Calculated properties

We ran PET-OMat-S (machine-learned potential) on Hf2ZrTa3Fe6 (space group Cmmm, no. 65) and found that its arithmetic mean of the Voigt and Reuss shear moduli is 65.30 GPa, its isotropic Young's modulus in the Voigt–Reuss–Hill (VRH) scheme is 174.1 GPa, its ν_VRH is 0.333, its longitudinal sound velocity v_l (polycrystalline) is 4.621 km/s, its transverse acoustic velocity v_T in polycrystalline form is 2.311 km/s and its θ_D from elastic constants is 312.9 K.
We ran PBEsol on La2ZnHg5Si2 (space group Amm2, no. 38) and found that its longitudinal sound velocity v_l (polycrystalline) is 3.475 km/s, its transverse acoustic velocity v_T in polycrystalline form is 1.854 km/s and its θ_D from elastic constants is 220.2 K.
When TaRuO4 (space group Cmmm, no. 65) is calculated with HSE06, the largest local spin magnetic moment μ_spin is 0.757 Bohr magnetons.
We ran HSE06 on lutetium pyrogermanate (space group C2/m, no. 12) and found that its theoretical lowest direct bandgap is 5.742 eV, its arithmetic mean of the Voigt and Reuss shear moduli is 57.19 GPa, its isotropic Young's modulus in the Voigt–Reuss–Hill (VRH) scheme is 151.3 GPa, its ν_VRH is 0.323, its longitudinal sound velocity v_l (polycrystalline) is 5.704 km/s and its transverse acoustic velocity v_T in polycrystalline form is 2.920 km/s.
When Sc2Zr2FeRuCo2 (space group I4mm, no. 107) (+2.4% (001) biaxial strain) is calculated with HSE06, the theoretical bandgap energy is 0.00 eV.
When zinc-blende ZnS (space group F-43m) (+1% biaxial strain in the (111) plane) is calculated with HSE06, the theoretical lowest direct bandgap is 3.267 eV. Measurements on unstrained ZnS (zincblende, F-43m) find a band gap of 3.7 eV (300 K).
When r-BN (space group R3m) (+0.75% biaxial strain in the (0001) plane) is calculated with GFN1-xTB (tight binding), the mean atomic volume is 9.4 Å³ per atom. Measurements on unstrained BN (F-43m) find a volume of 5.91 Å³/atom (diffraction).
We ran r2SCAN on CrCuSe4 (space group P2/m, no. 10) and found that its average distance from the Cu site to its 4 nearest neighbors is 2.365 angstrom.